First-principles data

## B2 LuIr in Pm-3m
r²SCAN results
unit cell dimension a: 3.342 Å
measured: a = 3.332 Å (diffraction)